Q: What does HSE06 give for CuYSTe in R-3m, No. 166?
A: The theoretical minimum direct band gap is 2.177 eV.

Q: What does HSE06 give for Pb3Cd4S6Se in R3m, No. 160 (on the lattice of Cd4Hg3S6Se)?
A: The theoretical minimum direct band gap is 1.751 eV.

Task: estimate the HSE06+D3(BJ) result for ZrAg2Cl6 in R-3, No. 148.
Answer: theoretical minimum direct band gap 4.261 eV

Q: What does HSE06 give for V3NbO10 in P1, No. 1 (at 1.5 GPa)?
A: The theoretical minimum direct band gap is 3.253 eV.

Q: What does r²SCAN+D3(BJ) give for a 2D slab of BiInSnTe4?
A: The theoretical minimum direct band gap is 0.808 eV.

Task: estimate the r²SCAN0 result for In2GaN3 in P-4m2.
Answer: theoretical minimum direct band gap 1.987 eV

When As2Te3 (C2/m) is measured, the band gap is 1.0 eV (298 K).
Task: estimate the HSE06+D3(BJ) result for As2Te3 (arsenic telluride) in Pnma, No. 62 (remark: doubtful).
Answer: theoretical minimum direct band gap 0.686 eV

Task: estimate the M05-2X result for KLa5S8 in I-4, No. 82.
Answer: theoretical minimum direct band gap 5.145 eV

Experiment gives N2 (Pa-3) an optical gap of 8.5 eV (film, 6 K, VUV absorption).
Q: What does HSE06+D3 give for N (nitrogen) in C2221, No. 20?
A: The theoretical minimum direct band gap is 9.729 eV and the median energy of optical transitions is 13.99 eV.

In experiments on WS2 (P63/mmc), the smallest direct gap is 2.0 eV (300 K, A exciton transition energy, exciton binding not added).
Task: estimate the vdW-DF-cx result for WS2 (tungsten disulfide) in P-6m2, No. 187.
Answer: theoretical minimum direct band gap 1.906 eV

Experiment gives Sb2O3 (Pccn) at ambient pressure a band gap of 3.32 eV (powder, UV-Vis diffuse reflectance).
Task: estimate the BEEF-vdW result for Sb2O3 (antimony trioxide) in P21/m, No. 11 (at 2 GPa).
Answer: theoretical minimum direct band gap 2.929 eV

Q: What does HSE06 give for Mg2SnZnO4 in P2/m (at 4 GPa)?
A: The theoretical minimum direct band gap is 2.069 eV.

Q: What does DD-r²SCANH give for Sr2AgO2I in R-3m (on the lattice of Sr2AgO2Br)?
A: The theoretical minimum direct band gap is 4.928 eV and the median energy of optical transitions is 9.349 eV.

Q: What does HSE06 give for HfS2 (hafnium disulfide) in P-3m1, No. 164 (on the lattice of HfSe2)?
A: The theoretical minimum direct band gap is 2.873 eV.

Q: What does LDA+U give for TiZr3O8 in P-43m, No. 215 (-1.2% biaxial strain in the (001) plane)?
A: The theoretical minimum direct band gap is 3.629 eV.

Task: estimate the HSE06 result for AlGaPAs in P3m1, No. 156 (-1.5% biaxial strain in the (0001) plane).
Answer: theoretical minimum direct band gap 2.180 eV and reciprocal of the direction-averaged inverse hole effective mass 0.246 m_e

Q: What does TPSS give for AlB4N5 in I-4, No. 82 (-1.5% uniaxial strain along [001])?
A: The theoretical minimum direct band gap is 4.833 eV.

Task: estimate the HSE06 result for Al5As4Sb in Imm2, No. 44 (+3.6% biaxial strain in the (001) plane, other dimensions held).
Answer: theoretical minimum direct band gap 1.725 eV, energy relative to the unstrained structure 29.21 meV/atom and mean in-plane stress σ∥ (positive = tensile) 5.030 GPa

Task: estimate the mBEEF result for AlGaY4N6 in C2/m, No. 12.
Answer: theoretical minimum direct band gap 2.064 eV

Experiment gives Ge0.9Sn0.1 (alloy, Fd-3m) a smallest direct gap of 0.53 eV (film, 59 nm, 82 K, photovoltage spectroscopy).
Task: estimate the rSCAN result for Ge9Sn in I-4, No. 82 (remark: doubtful: the gap is so narrow that the bands may be crossed or inverted).
Answer: theoretical minimum direct band gap 0.141 eV

Measurements on unstrained Al4SiC4 (hexagonal wurtzite-type Al4SiC4, P63mc) find a smallest direct gap of 3.2 eV (phase modulated spectroscopic ellipsometry).
Task: estimate the CAM-B3LYP result for Al4SiC4 in P63mc (-3% biaxial strain in the (0001) plane, other dimensions held).
Answer: theoretical minimum direct band gap 5.947 eV

Q: What does r²SCAN+rVV10 give for CH3N3O2S in P-1?
A: The theoretical minimum direct band gap is 4.600 eV.

Q: What does DD-r²SCANH give for AgBC4N4 (silver tetracyanoborate) in P-43m, No. 215 (-1.6% uniaxial strain along [001])?
A: The theoretical minimum direct band gap is 8.582 eV.

Task: estimate the r2SCAN result for AlGa5B2N8 in P3m1, No. 156 (at 3 GPa).
Answer: theoretical minimum direct band gap 3.033 eV

Task: estimate the revM06 result for ScCl3 in P63/m.
Answer: theoretical minimum direct band gap 6.479 eV

Task: estimate the LDA result for Ti2ZrPb3O9 in P4/mmm, No. 123 (at 3 GPa).
Answer: theoretical minimum direct band gap 1.554 eV

Q: What does HSE06 give for Ag2Li2TiS4 in I-42m (+1% uniaxial strain along [001])?
A: The theoretical minimum direct band gap is 3.237 eV and the median energy of optical transitions is 5.940 eV.

Task: estimate the HSE06 result for TlGaF6 in R-3, No. 148.
Answer: theoretical minimum direct band gap 5.000 eV

Task: estimate the evGW0@PBEsol result for C2Cl4N3P in Cmcm, No. 63 (at 2 GPa).
Answer: theoretical minimum direct band gap 5.950 eV

Q: What does HSE06 give for Cd3MgS3Se in Pmmm, No. 47 (+1.5% biaxial strain in the (100) plane, other dimensions held)?
A: The theoretical minimum direct band gap is 0.977 eV, the energy relative to the unstrained structure is 4.247 meV/atom and the mean in-plane stress σ∥ (positive = tensile) is 2.528 GPa.

Task: estimate the HSE06 result for CdSn4Se2Te3 in R3m, No. 160.
Answer: theoretical minimum direct band gap 0.566 eV

Measurements on unstrained ZnSe (F-43m) find a band gap of 2.82 eV.
Task: estimate the HISS result for ZnSe (zinc selenide) in P63mc, No. 186 (-0.8% uniaxial strain along [11-20]).
Answer: theoretical minimum direct band gap 2.937 eV